{"compound": "CoIn2O6Si", "space_group": "R3, #146", "system": "in the CoIn2GeO6 lattice", "method": "r²SCAN", "largest spin moment on one atom [μB]": 2.685}
{"compound": "Ag2MgY", "space_group": "P4/mmm, #123", "method": "PET-OMat-S (machine-learned potential)", "volume [Å³/atom]": 22}
{"compound": "O3W", "space_group": "P-421m, #113", "system": "uniaxially strained by -0.8% along [001]", "expt.": "unstrained O3W (P21/c): volume = 13.24 Å³/atom (diffraction)", "method": "PET-OMat-S (machine-learned potential)", "remark": "doubtful", "volume [Å³/atom]": 14}
{"compound": "Ru4Si6Y", "space_group": "I-42m, #121", "method": "PET-OMat-S (machine-learned potential)", "shear modulus (Hill average) [GPa]": 66.76, "Young's modulus (Hill average) [GPa]": 175.7, "elastic constant C11 [GPa]": 237.0, "elastic constant C12 [GPa]": 111.7, "elastic constant C13 [GPa]": 114.6, "elastic constant C33 [GPa]": 281.3}